Al2Ni4TiSc [P4/mmm] by r2SCAN meta-GGA -> atomic volume 13 A^3/atom
Pd3ZrGe3Si [Pm], neutral Ge vacancy (next to 4 Ge, 5 Pd and 1 Zr), 32-atom supercell by HSE06 hybrid DFT -> density of states within about 0.4 eV of the Fermi energy 0.397 states/eV per atom
AuCuO2(10-10) slab [P63/mmc], 7.7 Å thick film by optPBE-vdW -> total magnetic moment per atom 0.0 μB/atom
PtRh5 [P-62m], neutral Pt vacancy, Rh-rich environment, 36 atoms per supercell by PET-OMat-S (machine-learned potential) -> formation enthalpy 1.7 eV
Hf4Ti2CN5 [P3m1] by r2SCAN meta-GGA -> unit-cell edge length a 3.162 Å, unit-cell edge length c 15.36 Å
NbRbCs2OF5 [I4mm], substitutional Ta on the Nb site, 1 of 4 replaced by MS-PBEl (remark: doubtful: it includes the strain energy of another functional's geometry) -> ΔE_sub 0.3 eV
WScMg2O6 [R3], substitutional Li on the Mg site (site 2 of 2), 1 of 8 replaced by DFT (PBEsol) -> density of states within about 0.4 eV of the Fermi energy 0.495 states/eV per atom
IrAlF6 [R-3], (10-10) surface, 7.1 Å film by r2SCAN meta-GGA -> surface energy γ 1.4 J m⁻²
WMoTi2Ge4Si4 [C222] by HSE06 hybrid DFT -> atomic volume 14 A^3/atom
D022 TaAl3 [I4/mmm] by r2SCAN meta-GGA -> atomic volume 16 A^3/atom; vs measured: volume 15.75 Å³/atom (293 K, diffraction)
V2BaO6 [C2/m] by DFT (PBEsol) -> computed lowest direct band-gap energy E_dir 2.912 eV
1T-HfS2 [P-3m1], atomically thin sheet, 1-layer by PBE0@PBE -> ionization potential 7.3 eV
InZr3CN [P-3m1], neutral Zr vacancy (next to 3 C), 36-atom supercell by BEEF-vdW -> density of states within about 0.4 eV of the Fermi energy 0.451 states/eV per atom
GaCoFeTi [F-43m] by DFT-LDA -> density of states within about 0.4 eV of the Fermi energy 0.416 states/eV per atom
CoB [I41/amd] by DFT (PBEsol) -> density of states within about 0.4 eV of the Fermi energy 0.720 states/eV per atom
IrPTe(001) slab [P21/c], 9.1 Å thick film by N12-SX -> computed VBM–CBM gap 0.4 eV
TaBSe [R-3m] by v2-sregTM -> density of states within about 0.2 eV of the Fermi energy 0.192 states/eV per atom
CuAuNiCoN [Pmmm] by AM05 -> density of states within about 0.4 eV of the Fermi energy 0.768 states/eV per atom, spin polarisation in the vicinity of the Fermi level -43.62 %, highest spin magnetic moment among all atomic sites 1.148 μ_B
V6MgP4 [P-6m2], substitutional C on the P site (6-fold site), 1 of 12 replaced by HSE06 hybrid DFT -> density of states within about 0.4 eV of the Fermi energy 0.528 states/eV per atom
Zr2Sr2Sb2OF2(100) slab [I4/mmm], 4.3 Å thick film by BLYP -> density of states within about 0.2 eV of the Fermi energy 0.425 states/eV per atom
SrCuNiP2 [I-4m2], Co substituting for Ni, 1 in 5 by DFT-LDA -> density of states within about 0.4 eV of the Fermi energy 0.395 states/eV per atom
CuRhYLa(110) slab [F-43m], 4.9 Å thick film by DFT (PBEsol) -> work function φ 2.7 eV
Ru6NbTi [P4/mmm], neutral Ru antisite on the Nb site, 32-atom cell, chemical potentials of the pure elements by r2SCAN meta-GGA -> formation enthalpy 1.0 eV
LaCaS2 [P4/mmm] by DFT (PBEsol) -> incompressibility 76 GPa